DFT results

monoclinic Rb2CaZn2Se4 (C2/m, No. 12), (010) surface plane, 4.1 Å slab
functional: hybrid DFT (HSE06)
calculated smallest direct gap: 3.128 eV

tetragonal MgCd2Hg2S5 (I-4m2, No. 119), (100) surface plane, 8.3 Å slab
functional: HISS+SOC
calculated smallest direct gap: 2.681 eV

CdHg3ZnTe5 (R3m), (11-20) surface, 4.5 Å film
functional: hybrid DFT (HSE06)
calculated smallest direct gap: 2.264 eV

rhombohedral SiO2 (R32, No. 155)
functional: DFT-PBEsol
calculated smallest direct gap: 5.655 eV
observed: SiO2 (P42/mnm): optical gap 8.75 eV (single crystal, 290 K, optical absorption threshold)

monoclinic PbGeI4 (C2/m, No. 12), freestanding sheet, N = 4 layers
functional: rVV10
calculated smallest direct gap: 1.991 eV

orthorhombic ZnInNO (Pmc21, No. 26), (010) surface plane, 11.6 Å slab
functional: HISS+SOC
calculated smallest direct gap: 1.905 eV

Rb2TeO2F4, thin (110)-oriented layer, film thickness ca. 10 Å, Miller–Bravais indices {10-10} in the hexagonal parent, Cs substitution at the outermost Rb positions
functional: DFT-PBEsol
calculated smallest direct gap: 3.185 eV

ullmannite-type IrBiSe, (001) surface plane, 9.4 Å slab
functional: hybrid DFT (HSE06)
calculated smallest direct gap: 0.748 eV

CsH2I (Pmmn), (010) surface, 11.1 Å film
functional: DFT (r2SCAN)
calculated smallest direct gap: 4.548 eV

trigonal Ac2SiBr2 (P-3m1, No. 164), freestanding sheet, thickness 1 layer
functional: N12
calculated smallest direct gap: 0.501 eV

monoclinic W3Mo2S6Se4 (Cm, No. 8), freestanding sheet, thickness 1 layer
functional: r²SCAN+rVV10
calculated smallest direct gap: 1.776 eV

tetragonal TlHF2 (I4/mcm, No. 140)
functional: hybrid DFT (HSE06)
calculated smallest direct gap: 4.838 eV

rhombohedral CaZnSbH (R-3m, No. 166), (11-20) surface plane, 10.8 Å slab
functional: DFT-PBEsol
calculated smallest direct gap: 0.948 eV

RbKNaSb (F-43m)
functional: HISS
calculated smallest direct gap: 1.565 eV
hole mass (harmonic mean over directions): 0.397 m_e

monoclinic Be2ZnSe3 (Cc, No. 9), (010) surface plane, 11.3 Å slab
functional: optB86b-vdW
calculated smallest direct gap: 2.793 eV

Sr2CeO4 (Pbam), (100) surface, 6.1 Å film
functional: sX-LDA
calculated smallest direct gap: 2.970 eV

tetragonal Cd4AsSe2I (I-42m, No. 121)
functional: hybrid DFT (HSE06)
calculated smallest direct gap: 1.220 eV

monoclinic SnGe2SeTe2 (Cm, No. 8), (010) surface plane, 6.3 Å slab
functional: DFT-PBEsol
remark: doubtful: the k-mesh, or the interpolation on it, may be too coarse
calculated smallest direct gap: 0.583 eV

monoclinic Cd2Zn3S5 (Cm, No. 8), (010) surface plane, 3.9 Å slab
functional: hybrid DFT (HSE06)
calculated smallest direct gap: 3.521 eV

LiSb3O4Cl2 (Amm2), (110) surface, 5.6 Å film
functional: HISS
remark: doubtful: the cell's symmetry or starting geometry may have kept it from a lower structure
calculated smallest direct gap: 3.549 eV

tetragonal Na2CdSiSe4 (I-42m, No. 121), (001) surface plane, 9.9 Å slab
functional: DFT (LDA)
remark: doubtful: the gap is so narrow that the bands may be crossed or inverted
calculated smallest direct gap: 0.018 eV

orthorhombic SrAu2SiSe4 (I222, No. 23), (100) surface plane, 13.1 Å slab
functional: HISS
calculated smallest direct gap: 2.910 eV

trigonal Hg2Zn2SeTe3 (P3m1, No. 156), (11-20) surface plane, 4.4 Å slab
functional: DFT (r2SCAN)
calculated smallest direct gap: 2.231 eV

monoclinic CaAlSiN3 (P21, No. 4), (100) surface plane, 9.8 Å slab
functional: N12-SX
calculated smallest direct gap: 3.290 eV
observed: bulk CaAlSiN3 (orthorhombic, Cmc21): band gap 4.91 eV

scheelite-type LiScF4, (001) surface plane, 10.0 Å slab
functional: HSE12s
calculated smallest direct gap: 9.195 eV

RbLaSe2 (R-3m), (11-20) surface, 17.6 Å film
functional: WC
calculated smallest direct gap: 1.947 eV

LaBrI2 (P21/m), (110) surface, 11.6 Å film
functional: hybrid DFT (HSE06)
calculated smallest direct gap: 3.738 eV

orthorhombic BeHgS2 (Pmn21, No. 31), (100) surface plane, 7.4 Å slab
functional: hybrid DFT (HSE06)
calculated smallest direct gap: 3.023 eV

Cs2RuO2Cl4 (I4/mmm), (100) surface, 7.2 Å film
functional: DFT (r2SCAN)
calculated smallest direct gap: 1.713 eV

trigonal CaSn2Te3 (P-3m1, No. 164), (11-20) surface plane, 11.1 Å slab
functional: HISS
calculated smallest direct gap: 0.846 eV

Ba2MgAsSb, thin (100)-oriented layer, thickness ≈ 10 Å, indices referred to the ordered cell
functional: HSE12s
calculated smallest direct gap: 1.190 eV

orthorhombic In2Ga3P4As (Imm2, No. 44), (100) surface plane, 4.0 Å slab
functional: HISS
calculated smallest direct gap: 2.405 eV